First-principles data

Crystal & Space group & Case & lab value & Method & Result \\
\hline
Ba2Y2Sc6Zn2In2O3 & I4/mmm & - & - & r²SCAN & D_calc 5.00 g cm⁻³; cohesive energy 4.44 eV/atom; density of states at the Fermi level 0.486 per eV per atom \\
monoclinic ZrTiFeNiSb2 & P2_1/m & - & - & r2SCAN+rVV10 & D_calc 7.90 g cm⁻³; formation energy ΔEcp relative to the most competing phases 146 meV per atom; cohesive energy 4.88 eV/atom; density of states at the Fermi level 0.40 per eV per atom \\
monoclinic Si2OCl6 & P2_1/c & - & - & r2SCAN+rVV10 & magnetization M 0.0 Bohr magnetons per atom \\
hexagonal Zn3Ga7Ge3N13 & P6_3 & carbon atom occupying a nitrogen lattice site & - & the study of a defect (r2SCAN, against HSE06's band edges) & defect formation energy (DFE) with EF at the center of the band gap, under defect-favoring growth conditions 1.00 eV \\
orthorhombic Cs2ZnTiS4 & Fddd & - & - & HSE06 & theoretical smallest direct band-gap energy Eg,dir 3.50 eV; theoretical electronic band gap Eg with SOC included 3.40 eV \\
monoclinic tantalum trisulphide & C2/m & nonmagnetic calculation & TaS3 (P21/m): volume 18.56 Å³/atom (diffraction) & r2SCAN+rVV10 & volume 18 Å³/atom \\
orthorhombic Th5Si4 & Pnma & - & - & r²SCAN & heat of formation -0.7 eV/atom \\
tetragonal AgInSi2As4 & I-4 & - & - & r2SCAN+rVV10 & magnetization M 0.0 Bohr magnetons per atom \\